Computed values

compound, space group, system, functional, remark, result, experimental value
AlB2N3, P63mc, "+1% biaxial strain in the (0001) plane, other dimensions held", PBEsol, -, strain energy 3.109 meV atom⁻¹; direction-averaged in-plane stress σip (positive for tension) 6.768 GPa, -
Pb2ZrHfO6, R3m, -, HSE06@PBE, -, theoretical Eg (direct) 4.515 eV, -
AgIn2, R3m, P = 2 GPa, SCAN, -, density of electronic states g(E) within roughly 0.2 eV on either side of the Fermi level 0.352 states/eV per atom, -
Na2Ba2H3F3, P-4m2, P = 12 GPa, HSE06@PBE, -, theoretical band gap 4.84 eV, -
α-CsCl, Pm-3m, "+1.5% (110) biaxial strain, out-of-plane dimension fixed", PBE, -, strain energy 1.284 meV atom⁻¹; direction-averaged in-plane stress σip (positive for tension) 0.459 GPa, -
ZnFeO2, P4/mmm, -, PET-OMat-S (machine-learned potential), without LO-TO splitting, top zone-centre optical mode 648 cm⁻¹, -
PtSe2, -, "free-standing 2D crystal, in-plane uniaxial ε = +2.4%, ⊥ shortest lattice translation, other dimensions kept constant", PW91, -, theoretical Eg (direct) 1.438 eV, -
Mn6AuAlC2, P4/mmm, -, PBE, -, formation energy per atom -0.14 eV atom⁻¹, -
CuP2, P21/c, uniaxial strain ε = +1.6% along [010], PBEsol, -, cell parameter a 5.710 Å; b-axis lattice constant 4.840 Å; lattice parameter c 7.388 Å; ρ_calc 4.426 g cm⁻³; average nearest-neighbour interatomic distance 2.214 Å; shortest Cu–neighbor distance in the first coordination shell 2.241 Å, "CuP2 (P21/c): a = 5.8, b = 4.806, c = 7.526 Å (X-ray diffraction, on the paper's own axes); unstrained CuP2 (CuP2 type, P21/c): density 4.2 g/cm³ (298 K)"
Sc2Ge2Te5, P-3m1, -, rev-vdW-DF2, doubtful, hole effective mass mh* harmonically averaged over directions 0.720 m_e, -
Ag2Pb, Fm-3m, -, SCAN, -, ⟨vF⟩ 10.72 10⁵ m/s, -
Ge3Ta5C5Sn3, P3m1, at 2 GPa, rev-vdW-DF2, -, V/N 17.4 Å³ per atom, -
A7 Sb, -, shear strain of +2.25% between the [0001] and [1-100] directions, PBEsol, -, theoretical band gap 0.00 eV, unstrained Sb (amorphous): band gap 0.1 eV
ThFe2, Fd-3m, -, r2SCAN, -, density of electronic states g(E) within roughly 0.2 eV on either side of the Fermi level 1.164 states/eV per atom; spin polarisation of the electronic states near the Fermi level -28.41 %; maximum local spin moment 2.539 μ_B, -
In2MnFeO6, P-6m2, +3% biaxial strain parallel to (0001), PBEsol, -, lattice strain Δd/d0 of the (0001) planes -3.141 %, -
SiGe3O8, Immm, -1% biaxial strain parallel to (001), PBE, -, maximum distance from O to its first-shell neighbors 1.959 Å; lattice strain Δd/d0 of the (001) planes 0.294 %, -
Tm3Ni6Sn5, Immm, -, PBE, -, cell parameter a 4.382 Å; b-axis lattice constant 9.534 Å; lattice parameter c 12.15 Å, -
zinc-blende GaN, F-43m, -, PBE, -, Poisson's ratio from the Hill-averaged bulk and shear moduli 0.253; Vickers hardness (empirical model) 15.41 GPa; longitudinal wave speed cL in a polycrystal 7.225 km/s; vt (polycrystal) 4.157 km/s; θD^el 604.2 K, "Knoop hardness 1830 kgf/mm² (zincblende); GaN (P63mc): longitudinal speed of sound 7.8 km/s (from the single-crystal elastic constants), transverse speed of sound 4.444 km/s (single crystal, average of measured single-crystal elastic constants); GaN (wurtzite, P63mc): Poisson's ratio 0.23, Debye temperature 600 K"
TiVO4, Cmmm, -, PBEsol, -, ρ_calc 4.498 g cm⁻³; average nearest-neighbour interatomic distance 1.918 Å; cell parameter a 6.437 Å; b-axis lattice constant 6.498 Å; lattice parameter c 2.874 Å; average distance from the V site to its 6 nearest neighbors 1.917 Å, -
In3GaAs2Sb2, Cm, -1.2% biaxial strain parallel to (010), r2SCAN, -, theoretical band gap 0.00 eV, -
CuTaS3, Pnma, +1.2% biaxial strain parallel to (001), PW91, -, electron effective mass m* 0.98 m_e, -
GaScIn2N4, Cm, -, PET-OMAD-S (machine-learned potential), -, formation energy per atom -0.43 eV atom⁻¹, -
KNb4O5F, P4/mmm, shear strain of +1.8% between the [100] and [001] directions, r2SCAN, -, average nearest-neighbour interatomic distance 2.166 Å; shortest F–neighbor distance in the first coordination shell 2.195 Å; maximum distance from F to its first-shell neighbors 2.195 Å, -
MoTiSe4, -, "free-standing 2D crystal, constrained to the HfTiSe4 lattice", AM05, -, work function φ 5.18 eV, -
δ-MoN, P63mc, -, WC, -, density of electronic states g(E) within roughly 0.4 eV on either side of the Fermi level 0.402 states/eV per atom, -
InGaS2, -, free-standing 2D crystal, r2SCAN, doubtful, electron affinity χ 4.06 eV, -
CdZn2Te3, P63mc, -, r2SCAN, -, V/N 30.7 Å³ per atom, -
BiSbSeTe2, Cm, -, r2SCAN+D3(BJ), -, theoretical Eg (direct) 0.189 eV, -
K2TaNbO6, P4/mmm, -, MS2, -, theoretical Eg (direct) 2.147 eV, -
zinc-blende BP, F-43m, uniaxial strain ε = +1.5% along [111], r2SCAN, -, softest optical mode frequency at q = 0 (negative if unstable) 794.9 cm⁻¹, -
vacancy-ordered double perovskite K2PtBr6, Fm-3m, "+3% (001) biaxial strain, out-of-plane dimension fixed", LDA, doubtful, mean electronic dielectric constant ε∞ 4.584; zero-frequency electronic refractive index (directional average) 2.141, -
diamond cubic Si, -, P = 1.5 GPa, LDA, -, Hill-averaged shear modulus GH 63.49 GPa; Young's modulus (Voigt–Reuss–Hill average) 158.0 GPa; c11 167.2 GPa; c12 70.81 GPa; c44 76.32 GPa, "Si (Fd-3m) at ambient pressure: shear modulus 65 GPa (single crystal, approximate), Young's modulus 160 GPa (298 K); Si (cubic, Fd-3m) at ambient pressure: C12 64 GPa (single crystal, 298 K); Si (diamond, Fd-3m) at ambient pressure: C11 165 GPa (single crystal), C44 79.6 GPa (single crystal, pure)"